Calculated properties

monoclinic Hf6Al3CN2 in C2/m, No. 12; r2SCAN+D3(BJ); V/N: 15.7 A^3/atom
tetragonal WCu5Al4 in P4/mmm, No. 123; r²SCAN; V/N: 12.9 A^3/atom
monoclinic Cs2HgPo2 in C2/m, No. 12; PET-MAD-S 1.6 (machine-learned potential) (remark: doubtful: it relaxed to a cell whose proportions differ from the given one's by over 8%); V/N: 51.4 A^3/atom
MgCuF4 in P21/c; GGA-PBEsol; V/N: 11.2 A^3/atom
tetragonal ScHfGa6 in P4/mmm, No. 123; GGA-PBEsol; V/N: 16.5 A^3/atom
monoclinic CuAs3O8 in C2/m, No. 12; r²SCAN (remark: doubtful: two programs disagree under PBEsol); V/N: 13.2 A^3/atom
tetragonal Ag5AuCu2 in I4/mmm, No. 139; r²SCAN; V/N: 15.9 A^3/atom
tetragonal NbCu in P4/mmm, No. 123; r²SCAN; V/N: 14.8 A^3/atom
MgLiTe2 in Amm2; GGA-PBEsol; V/N: 27.0 A^3/atom
orthorhombic Ba2CoO3 in Immm, No. 71; r²SCAN; V/N: 16.8 A^3/atom
tetragonal lead dioxide (PbO2) in I41/amd, No. 141, -1.5% (100) biaxial strain; PET-MAD-S 1.6 (machine-learned potential); V/N: 15.8 A^3/atom; vs measured: unstrained PbO2 (P42/mnm): volume 13.87 Å³/atom (diffraction)
LiCuHgSnS4 in I-4; r2SCAN+SOC; V/N: 22.0 A^3/atom
AgB in P-3m1; TM; V/N: 12.4 A^3/atom
orthorhombic CsRbCaBrI3 in Imm2, No. 44; PET-MAD-S 1.6 (machine-learned potential); V/N: 47.1 A^3/atom
Al2PAs in R3m; SCAN; V/N: 21.6 A^3/atom
tetragonal CsLi2TeCl in I4mm, No. 107; GGA-PBEsol; V/N: 28.2 A^3/atom
monoclinic AlBN2 in Pm, No. 6; rev-vdW-DF2; V/N: 9.5 A^3/atom
monoclinic magnesium telluride (MgTe) in C2/m, No. 12; HSE06+D3(BJ); V/N: 30.6 A^3/atom; vs measured: MgTe (P63mc): volume 33.00 Å³/atom (diffraction)
monoclinic GeSnS3Se in Pm, No. 6; HSE06+D3(BJ); V/N: 20.9 A^3/atom
CsIrTe2 in R-3m, +1.5% uniaxial strain along [0001]; PET-OMat-S+D3(BJ) (machine-learned potential); V/N: 30.5 A^3/atom
InGaAl2P4 in Amm2; WC; V/N: 21.6 A^3/atom
tetragonal NaLiSrSiO4 in I-4, No. 82; MS2; V/N: 11.9 A^3/atom
monoclinic Cd3ZnS3Te in Pm, No. 6, +0.5% (010) biaxial strain; Stillinger-Weber (force field); V/N: 25.9 A^3/atom
trigonal LaTaNi2Ge2 in P-3m1, No. 164; MS0; V/N: 17.3 A^3/atom